HSE gives awaruite (Ni₃Fe) a volume of 11.3 Å³/atom. Experimentally, it has a volume of 11.14 Å³/atom (diffraction).